cesium lutetium zinc telluride (CsLuZnTe₃) (space group Cmcm) by DFT (r2SCAN) -> average volume per atom 36 Å³ per atom
Mn₂O₃ (dimanganese trioxide) (space group C2/m) by r2SCAN+U -> average volume per atom 11 Å³ per atom; vs measured: Mn2O3 (Ia-3): volume = 10.44 Å³/atom (diffraction)
K₂TaCl₆ (potassium hexachlorotantalate(IV)) (space group Fm3̄m) by DFT-PBE -> average volume per atom 29 Å³ per atom; vs measured: volume = 27.72 Å³/atom (293 K, diffraction)
La₅S₄Cl (space group I4/m) by DFT (r2SCAN) -> magnetic moment per atom 0.0 μB per atom